First-principles data

r²SCAN+U gives CoPO4 in C2221 a volume of 14.4 Å³ per atom.

the RPA on formation and cohesion (on PBE's orbitals) gives rock-salt YSb a formation energy by the RPA of -1.35 eV per atom and a cohesive energy by the RPA of 4.72 eV per atom. Measurements on it find a formation enthalpy of -249.3 kJ/mol (powder, high-temperature direct synthesis calorimetry) and a cohesive energy of 911 kJ/mol (heats of formation).

r2SCAN gives Sc2TiRh5B2 in P4/mbm a net magnetic moment of 0.00 μB per atom.

r²SCAN+rVV10 predicts that KTiCuAs2 in I-4m2 has a net magnetic moment of 0.00 μB per atom.

r²SCAN+rVV10 gives Ag2HgSnS4 in I-42m a formation energy of -0.29 eV per atom.

HSEsol predicts that AgSnSe2 in I41/amd has a theoretical band gap of 0.00 eV.

r²SCAN+rVV10 predicts that TiNi2P2 in P-3m1 has a volume of 13.1 Å³ per atom.

HSE06 gives LiTbO2 in Pnma (remark: 4f levels left out) a theoretical least direct gap of 6.25 eV.

an optimally tuned hybrid (PBE-based, with a spin-orbit correction) predicts that Cs2PbCl6 in Fm-3m has a theoretical excess of the least direct gap over the band gap, by the optimally tuned hybrid of 0.00 eV.

r²SCAN+U gives Fe2O3 in P3121 a formation energy of -1.54 eV per atom. Experimentally, Fe2O3 (hematite, R-3c) has a formation enthalpy of -824.4 kJ/mol, or -1.709 eV/atom (298 K).

DD-r²SCANH with spin-orbit coupling predicts that RaPtI6 in R-3 has an excess of the least direct gap over the band gap by DD-r2SCANH of 0.00 eV.

r²SCAN+D4 gives 1T-HfSe2 in P-3m1 a volume of 25.7 Å³ per atom.